Calculated properties

anatase-type ZrO<sub>2</sub> / DFT (PBE) / volume 14.6 Å³ per atom [experiment: ZrO2 (P21/c): volume = 11.73 Å³/atom (298 K, diffraction)]
ZnSO<sub>4</sub> (I-4) / DFT (PBEsol) / volume 15.2 Å³ per atom [experiment: ZnSO4 (Pnma): volume = 11.48 Å³/atom (diffraction)]
GeHf<sub>5</sub>N<sub>8</sub> (I-4), under biaxial strain of +2% in the (001) plane, other dimensions fixed / DFT (PBE) / mean distance to the nearest neighbour 1.985 Å / shortest distance from N to its first shell of neighbours 1.916 Å / longest distance from N to its first shell of neighbours 2.272 Å
Zn<sub>2</sub>Hg<sub>2</sub>CdS<sub>5</sub> (Imm2), (010) biaxial strain, ε = -1.5% / DFT (PBE) / volume 23.4 Å³ per atom
Y2CdP2Br2 (R3m) / DFT (r2SCAN) / lattice constant a 8.246 Å / lattice constant c 20.99 Å / density 4.126 g/cm³ / mean distance to the nearest neighbour 2.668 Å / shortest distance from P to its first shell of neighbours 2.404 Å / longest distance from P to its first shell of neighbours 2.697 Å
In<sub>2</sub>CO (R-3m), -1.6% axial strain in the [0001] direction / DFT (PBE) / volume 13.9 Å³ per atom
Sn<sub>4</sub>Pb<sub>2</sub>S<sub>3</sub>Se<sub>3</sub> (P2/m) / DFT (PBEsol) / lattice constant a 7.236 Å / lattice constant b 4.176 Å / lattice constant c 10.21 Å / density 6.577 g/cm³ / mean distance to the nearest neighbour 2.938 Å / β of the conventional cell 90.04 °
ZrSn3S8 (R-3m) / MACE-MPA-0 (machine-learned potential) / bulk modulus 37 GPa
cubic perovskite ZrBaO<sub>3</sub>, 4 GPa / hybrid DFT (HSE06) / calculated band gap 4.80 eV [experiment: ZrBaO3 (Pm-3m) at ambient pressure: band gap = 4.97 eV (powder, 295 K, diffuse reflectance)]
4H-Cu (P63/mmc) / SevenNet-l3i5 (machine-learned potential) / elastic constant C44 39.60 GPa
Ir<sub>4</sub>YSrC<sub>4</sub> (F222), 8 GPa / DFT-LDA / density of states within about 0.2 eV of the Fermi level 0.395 states/eV per atom
ordered In0.5Al0.25Ga0.25P0.75As0.25 (Amm2, no. 38) / AM05 / calculated band gap 0.70 eV
TaZrHfN<sub>3</sub> (P-3m1) / MACE-MPA-0 (machine-learned potential) / elastic constant C44 136.0 GPa / Poisson's ratio (Hill average) 0.344 / longitudinal speed of sound in a polycrystal 6.044 km/s / transverse speed of sound in a polycrystal 2.945 km/s / elastic Debye temperature 435.6 K
Ga<sub>2</sub>In<sub>4</sub>Sb<sub>3</sub>As<sub>3</sub> (Cm) / DFT (PBE) / density 5.332 g/cm³ / mean distance to the nearest neighbour 2.667 Å / lattice constant a 19.35 Å / lattice constant b 4.427 Å / lattice constant c 8.881 Å / β of the conventional cell 103.3 °
LiZnP (F-43m), +0.75% uniaxial strain along [110] / DFT (PBEsol) / lowest optical phonon at the zone centre (negative if imaginary) 229.7 cm⁻¹ / mean electronic relative permittivity 10.02 / long-wavelength refractive index (mean over directions) 3.166
GaTe, ultrathin sheet / HSE06@PBE / ionization potential 5.67 eV
HfNbO8Ti2 (Pmmm), (001) in-plane biaxial strain of -1% / DFT (PBEsol) / volume 11.0 Å³ per atom
NiPdPt<sub>2</sub>Si<sub>4</sub> (Pm) / PET-OMat-S (machine-learned potential) / shear modulus (Hill average) 60.51 GPa / Young's modulus (Hill average) 161.4 GPa
SnAuCu<sub>6</sub> (P4/mmm), lattice parameters set to Cu<sub>6</sub>InSn values / DFT (PBE) / density of states within about 0.2 eV of the Fermi level 0.332 states/eV per atom
Fe<sub>4</sub>YLu (F-43m) / r²SCAN+rVV10 (remark: doubtful: it includes the strain energy of another functional's geometry) / formation energy 0.02 eV per atom
TiVHfO<sub>6</sub> (P3m1) / DFT-LDA / density 7.463 g/cm³ / mean distance to the nearest neighbour 2.018 Å / lattice constant a 3.418 Å / lattice constant c 8.210 Å / mean distance from the V site to its 8 nearest neighbours 2.036 Å
NbTaO<sub>5</sub> (Pmn2<sub>1</sub>), (001) biaxial strain, ε = +1.5% / DFT (r2SCAN) / calculated band gap 2.56 eV
MgZnO2 (Pmn21), -0.8% biaxial strain in the (001) plane / DFT (PBE) / volume 12.2 Å³ per atom
HfZr3O8 (Cmmm) / SevenNet-l3i5 (machine-learned potential) / formation energy -3.32 eV per atom
Co<sub>2</sub>K<sub>2</sub>O<sub>3</sub> (P2<sub>1</sub>/c) / PBE+U / volume 15.3 Å³ per atom
2H-AlP / DFT (PBEsol) / static dielectric constant 10.6 [experiment: AlP (F-43m): static permittivity = 9.8 (300 K)]
Ruddlesden-Popper ZrSr<sub>2</sub>O<sub>4</sub> (I4/mmm) / optB88-vdW (remark: without LO-TO splitting) / highest zone-center phonon frequency 601 cm⁻¹
Ti<sub>4</sub>TeS<sub>3</sub> (P-6m2), [1-100]–[11-20] shear strain: +3% / MACE-MPA-0 (machine-learned potential) / energy relative to the unstrained cell 2.705 meV/atom / shear stress 1.786 GPa
Zn<sub>2</sub>CdMgS<sub>4</sub> (P3m1), (0001) biaxial strain, ε = +0.5% / HSE06@PBE / calculated smallest direct gap 2.901 eV
Ge3Si (P-4m2), +2% uniaxial strain along [001] / DFT (PBE) / lowest optical phonon at the zone centre (negative if imaginary) 83.65 cm⁻¹
Co<sub>2</sub>CaO<sub>4</sub> (Cmcm) / DFT (PBE) (remark: doubtful: it includes the strain energy of another functional's geometry) / energy relative to the Pnma structure 109.8 meV/atom
WV<sub>2</sub>Ge<sub>6</sub> (C222) / DFT-LDA / volume 14.2 Å³ per atom